Simulation summary

| compound | space group | case | theory | remark | result | measured |
|---|---|---|---|---|---|---|
| wurtzite cadmium sulfide | P6_3mc, #186 | +0.5% [1-100] uniaxial strain | PBEsol+D3(BJ) | - | harmonic mean of the directional hole effective masses 0.315 m0 | unstrained CdS (P63mc): hole mass = 0.8 m_e (density-of-states) |
| Hf2MoSi2 | C2/m, #12 | - | SOGGA | - | density of states N(E) averaged over approximately E_F ± 0.2 eV 0.511 states/eV per atom | - |
| YZnAl | P6_3/mmc, #194 | -2.4% biaxial strain parallel to (0001) | r²SCAN | - | average volume per atom 20.2 Å³ per atom | - |
| CdP2 | Pna21 | - | GLLB-SC | - | electron effective mass m* 0.54 m0 | - |
| ScGa2YN4 | Pmm2, #25 | - | r²SCAN+rVV10 | doubtful: it includes the strain energy of another functional's geometry | ΔE_f -1.14 eV/atom | - |
| Li8TeSe3O16 | P2 | - | DSH | - | calculated E_gap 6.14 eV | - |
| HfCuGeSi | P4/nmm, #129 | - | WC | - | density of states N(E) averaged over approximately E_F ± 0.2 eV 0.389 states/eV per atom | - |
| ZnSnSb2 | I-42d | +2.4% uniaxial strain along [110], other dimensions held | HSE | - | calculated minimum direct energy gap 0.311 eV | unstrained ZnSnSb2 (chalcopyrite, I-42d): band gap = 0.4 eV |
| MoPd3 | R-3m, #166 | - | TM | - | density of states N(E) averaged over approximately E_F ± 0.2 eV 1.067 states/eV per atom; mean Fermi speed 3.689 10⁵ m/s | - |
| 6H-zinc sulfide | - | -3% [11-20] uniaxial strain | GGA-PBEsol | - | average volume per atom 19.0 Å³ per atom | unstrained ZnS (10-layer polytype, P63mc): volume = 19.76 Å³/atom (diffraction) |
| LaAg5Se4 | C2/m, #12 | - | HSE | - | calculated E_gap 0.58 eV | - |
| Rh6SnPb | Cm, #8 | - | PET-OMAD-S (machine-learned potential) | - | polycrystalline shear wave velocity 2.607 km s⁻¹; θ_D^el 351.8 K | - |
| CsNa2AsO4 | I-42m, #121 | - | PET-MAD-S 1.6 (machine-learned potential) | - | bulk modulus B_0 47 GPa | - |
| SNF | P-42_1c, #114 | pressure: 3 GPa | GW (G0W0 from r²SCAN) | - | energy at which optical absorption first reaches 10 per micrometre 6.472 eV; reflectivity R(λ = 589 nm) 8.966 %; n(589 nm) 1.855; optical extinction coefficient at a wavelength of 589 nm 0.000; n(193 nm) 2.497; optical extinction coefficient at a wavelength of 193 nm 0.139 | - |
| RbAg3S2 | C2/m, #12 | - | SCAN | - | average volume per atom 22.9 Å³ per atom | volume = 23.08 Å³/atom (diffraction) |
| Sr3SiO | Pnma, #62 | +1.2% biaxial strain parallel to (001) | MACE-MPA-0 (machine-learned potential) | - | ΔE vs. the undeformed cell 2.095 meV/atom; direction-averaged in-plane stress σ_ip (positive for tension) 1.057 GPa | - |